{"compound": "SnAl2", "space_group": "P-3m1", "method": "PET-MAD-S 1.6 (machine-learned potential)", "polycrystalline shear modulus in the Voigt-Reuss-Hill approximation [GPa]": 6.09, "E_VRH [GPa]": 17.71, "C11 [GPa]": 77.32, "C12 [GPa]": 53.80, "C13 [GPa]": 53.48, "C33 [GPa]": 96.86}
{"compound": "rock-salt RbCl", "space_group": "Fm-3m", "method": "SevenNet-0 (machine-learned potential)", "polycrystalline shear modulus in the Voigt-Reuss-Hill approximation [GPa]": 7.19, "E_VRH [GPa]": 18.08, "C11 [GPa]": 26.83, "C12 [GPa]": 5.24, "C44 [GPa]": 5.45, "isotropic Poisson ratio (VRH)": 0.258, "measured": "shear modulus = 7.63 GPa (rock salt, 295 K, Hill average from single-crystal stiffnesses, ultrasonic pulse), Young's modulus = 19.73 GPa (NaCl structure, polycrystal, 298 K, Voigt-Reuss-Hill average of single-crystal constants, from single-crystal elastic constants), C11 = 36.3 GPa (rock salt, single crystal), C12 = 6.2 GPa (rock salt, single crystal), C44 = 4.6 GPa (rocksalt), Poisson's ratio = 0.297 (isotropic average of measured elastic constants)"}
{"compound": "dhcp palladium", "system": "relaxed from P63/mmc", "method": "EAM (force field)", "polycrystalline shear modulus in the Voigt-Reuss-Hill approximation [GPa]": 35.08, "E_VRH [GPa]": 99.29, "energy relative to the face-centred cubic (fcc) structure [meV per atom]": 1.52, "measured": "Pd (Fm-3m): shear modulus = 43 GPa (polycrystal); Pd (fcc, Fm-3m): Young's modulus = 123 GPa"}
{"compound": "ordered Ga0.5Al0.5Sb", "space_group": "Cm", "method": "PET-MAD-S 1.6 (machine-learned potential)", "polycrystalline shear modulus in the Voigt-Reuss-Hill approximation [GPa]": 29.28, "E_VRH [GPa]": 73.62, "isotropic Poisson ratio (VRH)": 0.257, "Vickers hardness (empirical model) [GPa]": 4.421, "longitudinal wave velocity of the polycrystalline aggregate [km/s]": 4.306, "S-wave velocity of the polycrystalline material [km/s]": 2.461, "measured": "Ga0.5Al0.5Sb (alloy, F-43m): Knoop hardness = 335 kgf/mm² (polycrystal)"}
{"compound": "ordered Na0.5Li0.5YTe2", "space_group": "Cm", "method": "SevenNet-l3i5 (machine-learned potential)", "polycrystalline shear modulus in the Voigt-Reuss-Hill approximation [GPa]": 13.94, "E_VRH [GPa]": 34.90, "isotropic Poisson ratio (VRH)": 0.252, "longitudinal wave velocity of the polycrystalline aggregate [km/s]": 2.942, "S-wave velocity of the polycrystalline material [km/s]": 1.694, "Debye temperature from elastic wave velocities [K]": 178.9}
{"compound": "trigonal tellurium", "method": "DFT-LDA", "polycrystalline shear modulus in the Voigt-Reuss-Hill approximation [GPa]": 25.10, "E_VRH [GPa]": 62.24, "C11 [GPa]": 59.65, "C12 [GPa]": 15.15, "C13 [GPa]": 35.79, "C33 [GPa]": 89.34, "measured": "shear modulus = 16 GPa (trigonal), Young's modulus = 41.369 GPa, C11 = 32.6 GPa (at room temperature, on a single crystal), C12 = 8.45 GPa (single crystal), C13 = 25 GPa (trigonal, single crystal), C33 = 71.7 GPa (single crystal)"}
{"compound": "ordered Ga0.8Al0.2Sb0.2As0.8", "space_group": "I-4m2", "method": "SevenNet-l3i5 (machine-learned potential)", "polycrystalline shear modulus in the Voigt-Reuss-Hill approximation [GPa]": 27.40, "E_VRH [GPa]": 70.94, "C11 [GPa]": 99.51, "C12 [GPa]": 31.55, "C13 [GPa]": 43.89, "C33 [GPa]": 80.53}
{"compound": "lithium hexafluoromanganate(IV)", "space_group": "P42/mnm", "method": "r²SCAN", "polycrystalline shear modulus in the Voigt-Reuss-Hill approximation [GPa]": 33.04, "E_VRH [GPa]": 83.46, "C11 [GPa]": 91.86, "C12 [GPa]": 55.60, "C13 [GPa]": 28.99, "C33 [GPa]": 116.9}